compound	space group	case	functional	remark	volume [A^3/atom]	expt.
TaC	P63/mmc	at 10 GPa	CHGNet 0.3.0 (machine-learned potential)	-	11.4	TaC (Fm-3m) at ambient pressure: volume 11.04 Å³/atom (diffraction)
wurtzite BeTe	P6₃mc, hexagonal	uniaxial strain ∥ [112̄0]: +1.5%	SCAN	-	22.7	-
SiGe	Cm	+0.8% biaxial strain in the (010) plane	GFN1-xTB (tight binding)	-	23.3	-
MgCdZn₂O₄	P3m1, trigonal	+2.25% biaxial strain parallel to (112̄0)	SevenNet-l3i5 (machine-learned potential)	-	13.7	-
PtPdAu₂	P2/m, monoclinic	uniaxial strain ∥ [100]: +1.5%	EAM (force field)	-	15.9	-
TlIn₃SbBi₃	Amm2, orthorhombic	+1.5% biaxial strain parallel to (001)	PBE	-	31.2	-
Hf₃N₄	I4̄3d, cubic	+0.8% biaxial strain parallel to (001)	SevenNet-l3i5 (machine-learned potential)	-	15.7	-
LiBiZr₂O₆	P4/mmm, tetragonal	-	AM05	-	13.7	-
TaW₂N₃	P3̄m1, trigonal	at p = 9 GPa	PBEsol	-	10.0	-
TaVO₅	I4mm, tetragonal	at p = 10 GPa	PBEsol	-	15.9	TaVO5 (Pnma) at ambient pressure: volume 16.19 Å³/atom (diffraction)
InSn	P3m1, trigonal	-	LDA	-	25.5	-
Si₂CSn	R3m, rhombohedral	at p = 4 GPa	LDA	-	15.3	-
SnGe3Se4	Cm	-	LDA	-	23.2	-
Li₂TaNbO₆	C2, monoclinic	-	SevenNet-l3i5 (machine-learned potential)	-	12.7	-
YScSi₂O₇	C2, monoclinic	-1% biaxial strain parallel to (001)	CHGNet 0.3.0 (machine-learned potential)	-	12.4	-
Si	Pm-3m	at 5 GPa	PBEsol	-	15.2	Si (Fd-3m) at ambient pressure: volume 20.02 Å³/atom (298 K, diffraction)
ScGa₃Al₂N₆	P3m1, trigonal	-	PBEsol	-	11.5	-
Ru₂AsS	Pmm2, orthorhombic	at p = 5 GPa	LDA	-	14.2	-
CdPbAs₂	P4̄m2, tetragonal	-	PET-MAD-S 1.6 (machine-learned potential)	-	29.9	-
AlB₂N₃	Cmc2₁, orthorhombic	+0.8% biaxial strain parallel to (010)	PBE	-	7.4	-
ScBi₂FeO₆	R3, rhombohedral	uniaxial strain ∥ [0001]: +2.4%	MACE-MPA-0 (machine-learned potential)	-	13.9	-
Ge₃Si₁₁	R3m, rhombohedral	uniaxial strain ∥ [0001]: -1%	revTPSS	-	20.6	-
CsCl-type CsBr	Pm3̄m, cubic	-	PET-MAD-S 1.6 (machine-learned potential)	-	40.4	-
DyTaO₄	P2/c, monoclinic	uniaxial strain ∥ [010]: -2%	CHGNet 0.3.0 (machine-learned potential)	not the ground state	12.4	unstrained DyTaO4 (P2/c): volume 12.36 Å³/atom (diffraction)